Calculated properties

- AgAlO2 (silver aluminate) (#10): DFT (r2SCAN) density 4.73 g/cm³, cohesive energy 4.99 eV/atom
- Ba5Ti2Re2O13 (Cmcm): hybrid DFT (HSE06) (remark: the magnetic order is undecided) largest atomic moment 1.38 μB, magnetisation 0.00 T, lead of parallel spins over the best other order -85 meV per magnetic atom
- Fe6Co2Al (#164): DFT (r2SCAN) formation energy -0.18 eV per atom
- YZr2Te3 (#12): r2SCAN+rVV10 calculated band gap 0.00 eV
- Ni7(TeO3)6Cl2 (#148): r2SCAN+U volume 14.8 Å³ per atom [experimental value: volume = 14.63 Å³/atom (293 K, diffraction)]
- PbSnS3 (Pnma): r2SCAN+rVV10 net magnetic moment 0.00 μB per atom
- Zn2GeN2 (#7): DFT (r2SCAN) density 5.80 g/cm³, energy above competing phases 156 meV/atom, cohesive energy 3.39 eV/atom, states at Fermi level 0.01 per eV per atom
- Zn2Ga2O5 (#63): DFT (r2SCAN) net magnetic moment 0.00 μB per atom
- Ti2Nb6O11 (#12): r2SCAN+U largest atomic moment 0.63 μB, magnetisation 0.00 T, lead of parallel spins over the best other order -96.5 meV per magnetic atom
- Be3WN4 (#26): DFT (r2SCAN) density 6.38 g/cm³, energy above competing phases 196 meV/atom, cohesive energy 5.60 eV/atom
- MnAlSi (#123): DFT (r2SCAN) formation energy -0.22 eV per atom
- TeS7 (#4), light: 450, lifetime: 1, gap: G0W0, bands: semilocal: AMSET (on r2SCAN's bands) mobility of electrons in the cell 22.3 cm²/(V s), mobility of holes in the cell 12.7 cm²/(V s)
- Cs7(CN)Br6 (#8): diffusion Monte Carlo on cohesion (with LDA's fixed nodes) cohesive energy by diffusion Monte Carlo 3.48 eV per atom
- GeS2 (germanium disulfide) (#122): r2SCAN+rVV10 volume 24.5 Å³ per atom [experimental value: GeS2 (P21/c): volume = 25.78 Å³/atom (diffraction)]
- C20H2O10N20Se18 (#2): HSE06+D3 net magnetic moment 0.00 μB per atom
- Fe3GeTe2 (FGT) (#194): DFT (r2SCAN) magnetisation μ0M in r2SCAN 0.70 T
- VSi2N4 (#194), (0001) facet: DFT (r2SCAN) surface energy 0.05 J/m²
- Li2Fe3Pd3Ga8 (#221): DFT (r2SCAN) largest atomic moment 2.40 μB, size of the spin polarisation at Fermi level 13 %
- CaFe4As12 skutterudite: DFT (r2SCAN) largest atomic moment 1.16 μB, magnetisation 0.08 T, size of the spin polarisation at Fermi level 90 %, lead of parallel spins over the best other order 7 meV per magnetic atom
- NiPd5In2 (#123), j: 0.1, double counting: following, kelvin: 600: PBEsol+DMFT at 600 K with J = 0.1 eV magnetic ions' share of the states at the poorer edge of the gap by DMFT, taken as 0 if there is no gap or a wide band sets it 0.00 %
- MnAl4 (#229): DFT (r2SCAN) net magnetic moment 0.00 μB per atom
- PoTeSe (Cmc21): rev-vdW-DF2 calculated least direct gap 0.58 eV
- monoclinic chromium(II) sulfide, transition: Néel: r2SCAN fit to orders, Monte Carlo Néel temperature by the fit to orders 502 K [experimental value: Néel temperature = 460 K (monoclinic)]
- KCaAl2F9 (C2221): DFT (r2SCAN) volume 12.7 Å³ per atom [experimental value: volume = 12.83 Å³/atom (diffraction)]
- MgAl2Se4 (#82): DFT (r2SCAN) density 3.66 g/cm³, energy above competing phases -29 meV/atom, cohesive energy 3.88 eV/atom
- Ni5SnF12 (I41md): r2SCAN+U density 4.80 g/cm³, energy above competing phases 78 meV/atom
- Co8Ni3Pt5 (P4/mmm): DFT (r2SCAN) density 13.58 g/cm³, energy above competing phases 29 meV/atom, cohesive energy 5.10 eV/atom, states at Fermi level 0.69 per eV per atom
- NiPd11Tl4H3 (P4/mmm): DFT (r2SCAN) net magnetic moment 0.00 μB per atom
- HfTaMoSe6 (P312): r2SCAN+rVV10 formation energy -1.06 eV per atom
- Nb3N (#182): DFT (r2SCAN) volume 15.0 Å³ per atom
- PtSb2S4 (#12): r2SCAN+rVV10 density 5.35 g/cm³, energy above competing phases 86 meV/atom, cohesive energy 3.73 eV/atom
- SnAs2O5 (C2/c): r2SCAN+rVV10 formation energy -1.44 eV per atom